First-principles data

ScPd2Sb (Immm) | PET-OMat-S (machine-learned potential) | E$_{f}$: -0.82 eV atom⁻¹
triclinic Sn$_{2}$Cd$_{3}$Hg$_{3}$Se$_{2}$Te$_{6}$ (P1) | BLYP | calculated lowest direct bandgap: 0.783 eV
HfCoIn5 (P4/mmm) | PET-OMat-S (machine-learned potential) | incompressibility: 77 GPa
orthorhombic Sr$_{2}$Sn$_{2}$Bi (Cmmm) | LAK | calculated VBM–CBM gap: 0.00 eV
RhCoAl2 (P4/mmm), P4/mmm order with 33% unlike pairs | DFT-PBEsol | theoretical density: 7.329 g/cm^3 | nearest-neighbor distance averaged over all atoms: 2.492 Å
monoclinic C$_{34}$H$_{28}$N$_{4}$ (C2/m), P = 6 GPa | r²SCAN+D3(BJ) | cell volume per atom: 7.6 Å^3/atom [lab value: C34H28N4 (C2/m) at ambient pressure: volume = 10.25 Å³/atom (296 K, diffraction)]
orthorhombic Co$_{2}$Ag$_{3}$Ru$_{3}$ (Amm2) | DFT-PBEsol | theoretical density: 11.21 g/cm^3 | nearest-neighbor distance averaged over all atoms: 2.542 Å | unit-cell parameter a: 2.644 Å | b-axis lattice constant: 10.86 Å | unit cell dimension c: 7.682 Å | mean distance between the ruthenium site and the 11 closest atoms: 2.666 Å
cubic KSbN$_{2}$ (Fd$\bar{3}$m) | DFT-r2SCAN (remark: doubtful: two programs disagree under PBEsol) | nearest-neighbor distance averaged over all atoms: 2.350 Å | unit-cell parameter a: 8.835 Å | mean distance between the antimony site and the 4 closest atoms: 1.913 Å
rhombohedral BaAl$_{2}$TiO$_{6}$ (R3), R3 configuration, 33% heteroatomic pairs | DFT-HSE06 | relative energy vs. the R$\bar{3}$ ordering with 67% heteroatomic pairs: 65.91 meV per atom
trigonal ZnGeSe (P3m1) | PET-MAD-S 1.6 (machine-learned potential) | cell volume per atom: 19.5 Å^3/atom
rhombohedral Co$_{2}$ZnSn$_{4}$ (R$\bar{3}$m) | DFT-HSE06 (remark: doubtful: it includes the strain energy of another functional's geometry) | E$_{f}$: 0.10 eV atom⁻¹
NbMoSi (Pnma), at 10 GPa | DFT-r2SCAN | maximum distance from Mo to its first-shell neighbors: 2.985 Å | ΔV/V$_{0}$: -4.005 %
Ca2CrRh3 (R-3m) | DFT-r2SCAN | N(E) within ~0.4 eV of E$_{F}$: 0.634 states/eV per atom | max. atomic spin moment m$_{s}$: 2.953 μB
cubic La6GdSe8 (lanthanum gadolinium selenide) (Fm-3m, no. 225) | DFT-PBEsol | cell volume per atom: 28.7 Å^3/atom
orthorhombic Rh$_{2}$NiCuAl$_{4}$ (Amm2) | DFT-r2SCAN | N(E) within ~0.2 eV of E$_{F}$: 0.366 states/eV per atom
3R-LaCuO$_{2}$, ε$_{biax}$ = +0.8% in the (10$\bar{1}$0) plane | PET-OMat-S (machine-learned potential) | strain energy per atom: 1.372 meV per atom | average in-plane stress (σ$_{xx}$ + σ$_{yy}$)/2 (tensile > 0): 1.471 GPa
rhombohedral In$_{4}$GaPSb$_{4}$ (R3m) | DFT-r2SCAN | cell volume per atom: 32.2 Å^3/atom
monoclinic C$_{2}$H$_{9}$N$_{11}$O$_{8}$ (C2/c), P = 0.5 GPa | r²SCAN+rVV10 (remark: doubtful) | m$_{e}$*: 5.42 mₑ
MoAl2 (P6422) | MACE-MPA-0 (machine-learned potential) | lowest ω$_{opt}$(Γ) (< 0 if imaginary): -53.79 cm⁻¹
α-Ga$_{4}$GeO$_{8}$, +3% uniaxial deformation along [010] | DFT-HSE06 | calculated VBM–CBM gap: 4.03 eV
orthorhombic SiN (Pnnm) | GW (G₀W₀@r²SCAN) | calculated VBM–CBM gap: 3.21 eV
trigonal HfS$_{2}$ (P$\bar{3}$m1), same cell size and shape as PtS$_{2}$ | BEEF-vdW (remark: doubtful: it relaxed to a cell whose proportions differ from the given one's by over 8%) | calculated VBM–CBM gap: 1.00 eV [lab value: unstrained HfS2 (C6): band gap = 1.96 eV (indirect)]
triclinic MgPb$_{3}$TeS$_{2}$Se (P1) | DFT-r2SCAN | hole eff. mass (directional harmonic avg.): 0.300 mₑ
trigonal IrCo$_{4}$Ni$_{3}$ (P3m1) | DFT-r2SCAN | incompressibility: 227 GPa